Simulation summary

crystal	symmetry	case	experiment	theory	remark	result
trigonal Al$_2$B$_2$P$_3$As	No. 156	-	-	r2SCAN meta-GGA	without LO-TO splitting	highest zone-center phonon 730 cm⁻¹
In3NAs2	P3m1	+1.5% uniaxial strain along [0001]	-	GGA-PBEsol	-	volume 23.7 Å³ per atom
tetragonal RuRh$_2$Ga$_3$	No. 123	-	-	GGA-PBEsol	-	formation energy -0.61 eV per atom
orthorhombic ZrMoS$_4$	No. 59	-	-	rVV10	-	volume 20.4 Å³ per atom
orthorhombic Sn$_7$C$_3$	No. 44	-	-	SG4	-	density of states within about 0.2 eV of the Fermi level 0.247 states/eV per atom
ZrTiSnS6	P3m1	+2% uniaxial strain along [11-20]	-	rVV10	-	volume 22.4 Å³ per atom
cubic B$_4$As$_3$P	No. 215	-	-	GGA-PBEsol	-	formation energy -0.12 eV per atom
cubic AcSCl	No. 216	-	-	r2SCAN meta-GGA	-	lattice constant a 7.059 Å; density 5.561 g/cm³; mean distance to the nearest neighbour 3.057 Å; shortest distance from Cl to its first shell of neighbours 3.057 Å; longest distance from Cl to its first shell of neighbours 3.057 Å
tetragonal IrAgSn$_4$	No. 123	-	-	r2SCAN meta-GGA	-	density of states within about 0.4 eV of the Fermi level 0.405 states/eV per atom; highest zone-centre vibration of the computed cell 163.6 cm⁻¹
tetragonal Li$_2$CdSiSe$_4$	No. 82	-	-	vdW-DF-cx	without LO-TO splitting	highest zone-center phonon 415 cm⁻¹
rhombohedral Na$_2$SrPbBr$_6$	No. 146	-	-	PET-OMat-S (machine-learned potential)	-	bulk modulus 18 GPa
InAl4P5	R3m	-	-	SOGGA	-	volume 21.2 Å³ per atom
monoclinic La$_2$Ag$_3$Ga	No. 8	-	-	DFT-LDA	doubtful: it includes the strain energy of another functional's geometry	formation energy -0.39 eV per atom
ZrSe3	P21/m	+2% uniaxial strain along [010], other dimensions held	unstrained ZrSe3 (ZrSe3 type, P21/m): optical gap 1.25 eV	DFT-LDA	-	theoretical band gap 0.38 eV
Ag2CoSnS4	I-42m	-1.6% biaxial strain in the (100) plane	-	HSE06 hybrid DFT	-	highest zone-centre vibration of the computed cell 358.8 cm⁻¹; largest spin moment on one atom 2.586 μB; energy relative to the unstrained cell 1.968 meV/atom; mean in-plane stress, positive in tension -0.853 GPa
orthorhombic Co$_4$AlIn$_2$Ge	No. 47	-	-	GGA-PBEsol	-	density of states within about 0.4 eV of the Fermi level 0.632 states/eV per atom; spin polarisation near the Fermi level 5.51 %; largest spin moment on one atom 0.626 μB
monoclinic MgCu$_2$SiSeTe$_3$	No. 8	-	-	r2SCAN meta-GGA	without LO-TO splitting	highest zone-center phonon 368 cm⁻¹
cubic CsRbKIrBr$_6$	No. 216	-	-	HSE06 hybrid DFT	-	density 4.342 g/cm³; mean distance to the nearest neighbour 2.853 Å; lattice constant a 11.24 Å; mean distance from Cs to its 12 nearest neighbours 3.988 Å; mean distance from Rb to its 12 nearest neighbours 3.988 Å
Ir2CoNi	C2/m	-	-	GGA-PBEsol	without LO-TO splitting	highest zone-center phonon 265 cm⁻¹
Fr2CuAgO4	Amm2	+3% uniaxial strain along [100]	-	HSE06 hybrid DFT	doubtful: two programs disagree under PBEsol	lattice constant b 5.479 Å; mean transverse strain -0.678 %
rhombohedral Ca$_3$MoO$_6$	No. 146	-	-	HSE06 hybrid DFT	-	theoretical band gap 4.12 eV
monoclinic InGa$_3$AlAs$_2$Sb$_3$	No. 8	at 6 GPa	-	GGA-PBEsol	-	theoretical band gap 0.44 eV
tetragonal MnFeAgAl$_3$	No. 139	-	-	PET-OMat-S (machine-learned potential)	-	volume 13.9 Å³ per atom
tetragonal BeAgAuGeS$_4$	No. 82	-	-	SG4	-	hole mass (harmonic mean over directions) 0.228 m_e
Cu3SbS4	P-43m	-2.4% uniaxial strain along [111]	-	optB88-vdW	-	density of states within about 0.2 eV of the Fermi level 0.402 states/eV per atom; energy relative to the unstrained cell 2.537 meV/atom; uniaxial stress, positive in tension -1.563 GPa
rhombohedral MgGe$_2$Zn$_4$O$_7$	No. 160	-	-	HSE06 hybrid DFT	-	theoretical smallest direct gap 1.405 eV
SrBa2PbTeSe3	Pm	-	-	GGA-PBEsol	-	lowest optical phonon at the zone centre (negative if imaginary) 27.30 cm⁻¹; mean electronic relative permittivity 7.179; long-wavelength refractive index (mean over directions) 2.679
Ba3Mg2As4	C2/m	at 4.5 GPa	-	GGA-PBEsol	-	volume 26.3 Å³ per atom
SiGe	P-6m2	+0.5% biaxial strain in the (0001) plane	-	MACE-MPA-0 (machine-learned potential)	-	volume 22.0 Å³ per atom
zinc blende magnesium telluride	-	-	band gap 3.5 eV (quoted in the Experimental column of Table 1)	HSE06 hybrid DFT	-	theoretical band gap 3.26 eV
trigonal Pb$_3$Hg$_3$S$_4$Se$_2$	No. 156	-	-	vdW-DF3-opt2	-	formation energy -0.28 eV per atom
tetragonal Rb$_2$MnI$_4$	No. 139	biaxially strained by -0.75% in the (001) plane	-	HSE06 hybrid DFT	-	strain normal to the (001) plane 0.545 %